Simulation summary

Q: What does rMS-RPBEl give for Hf3Al [Pmmn]?
A: The theoretical band gap E_g is 0.00 eV.

Task: estimate the PET-MAD-S 1.6 (machine-learned potential) result for ordered Hf0.5Zr0.5Ge2 [C2/m] (superlattice period 2 + 2).
Answer: bulk modulus K 103 GPa

Q: What does PBEsol give for CoNiPt2 [Pmmm] (superlattice period 4 + 4)?
A: The volume per atom is 12.9 Å³ per atom.

Task: estimate the N12-SX result for Cs6TeSe5 [P31m].
Answer: onset energy of strong light absorption (abs. coeff. 10/μm) 4.261 eV, reflectivity R(λ = 589 nm) 10.62 %, real refractive index (589 nm) 1.966, absorption index k at 589 nm 0.002, real refractive index (193 nm) 1.495 and absorption index k at 193 nm 1.412

Q: What does r²SCAN give for Pd2B [I4/mcm]?
A: The ΔE_f is -0.09 eV atom⁻¹.

Task: estimate the PBEsol result for CrCoSi [P63/mmc].
Answer: ΔE_f -0.36 eV atom⁻¹

Task: estimate the HSE03 result for PtAuNiGa [P4/nmm] (superlattice period 1 + 1).
Answer: electronic DOS in a window of about ±0.4 eV centered on the Fermi energy 0.372 states/eV per atom

Task: estimate the HSE06+BSE result for a 2D sheet of GaAlSeS.
Answer: ground-state direct-exciton binding energy 0.601 eV and energy of the lowest optically active exciton 2.634 eV

Q: What does r²SCAN give for Ni2AlSiGe2 [P1]?
A: The ΔE_f is -0.30 eV atom⁻¹.

Task: estimate the PBEsol result for Ti2TaNbC3 [P21/m] (superlattice period 2 + 2).
Answer: theoretical band gap E_g 0.00 eV

Q: What does HSE06 give for TiGeO4 [I41/a]?
A: The median ħω of optical transitions is 7.947 eV.

Q: What does MACE-MPA-0 (machine-learned potential) give for LaBrClI [Pm] (superlattice period 1 + 1)?
A: The θ_D from the mean sound velocity is 167.8 K.

Q: What does MACE-MPA-0 (machine-learned potential) give for CrRh3Zn2 [P4/mmm]?
A: The volume per atom is 13.8 Å³ per atom.

Task: estimate the BLYP result for FeCoRuGe [F-43m] (superlattice period 1 + 1).
Answer: total magnetic moment per atom 1.14 μ_B/atom
Experiment gives FeCoRuGe (F-43m) a saturation moment per atom of 1.25 μB (5 K, isothermal magnetisation).

Q: What does PET-OMat-S (machine-learned potential) give for HfMn2P2 [I4/mmm]?
A: The volume per atom is 13.1 Å³ per atom.

Task: estimate the r²SCAN result for Rh6CoNi [P4/mmm] (superlattice period 1 + 1).
Answer: total magnetic moment per atom 0.34 μ_B/atom

Task: estimate the PBEsol result for Pb3SnSe2Te2 [Cm].
Answer: volume per atom 30.3 Å³ per atom

Q: What does SevenNet-0 (machine-learned potential) give for Mg2TiGeO6 [C2/m] (superlattice period 1 + 1)?
A: The volume per atom is 9.7 Å³ per atom.

Task: estimate the LDA result for Hf2RuRh [P4/mmm] (superlattice period 1 + 1).
Answer: electronic DOS in a window of about ±0.4 eV centered on the Fermi energy 0.687 states/eV per atom

Task: estimate the r²SCAN result for Ti8CoIr [P4/m] (superlattice period 1 + 1).
Answer: electronic DOS in a window of about ±0.4 eV centered on the Fermi energy 1.153 states/eV per atom

Q: What does HSE06 give for MgHfZrPd [P4mm]?
A: The theoretical band gap E_g is 0.00 eV.

Q: What does PET-MAD-S 1.6 (machine-learned potential) give for In4HgSeTe2 [P2/m]?
A: The bulk modulus K is 38 GPa.

Q: What does r2SCAN50 give for Sr2BiBr [R-3m]?
A: The theoretical band gap E_g is 3.05 eV.

Task: estimate the PBEsol+DMFT result for HfNb2N [P4/nmm].
Answer: largest persistent d-electron local moment in the paramagnet 0.189 μB, largest equal-time local magnetic moment of any d shell 1.739 μB and mass enhancement factor 1.105

Q: What does r²SCAN give for TiSnO4 [P2/c] (superlattice period 1 + 1) (remark: doubtful: two programs disagree under PBEsol)?
A: The real refractive index (589 nm) is 2.404.

Q: What does PBEsol give for V3Cr3Sn2 [R32] (1 + 1 superlattice)?
A: The theoretical band gap E_g is 0.00 eV.

Q: What does SevenNet-0 (machine-learned potential) give for TiPt4 [R-3m]?
A: The volume per atom is 15.5 Å³ per atom.

Q: What does MACE-MPA-0 (machine-learned potential) give for MgPb2SnSe2S2 [P21/m] (superlattice period 2 + 2)?
A: The bulk modulus K is 43 GPa.

Q: What does PBEsol give for Hf2Ta2InGa [P2/m] (superlattice period 1 + 1)?
A: The volume per atom is 18.9 Å³ per atom.

Task: estimate the r²SCAN result for ordered Mg0.5Cd0.5Te [Pmmn] (superlattice period 4 + 4).
Answer: reflectivity R(λ = 589 nm) 34.88 %, real refractive index (589 nm) 3.790, absorption index k at 589 nm 0.579, real refractive index (193 nm) 1.550 and absorption index k at 193 nm 2.232

Q: What does SevenNet-0 (machine-learned potential) give for ZnSnSb2 [I-42d]?
A: The volume per atom is 32.6 Å³ per atom.

Task: estimate the PBEsol result for TiPtNiCd [I-4m2].
Answer: volume per atom 14.7 Å³ per atom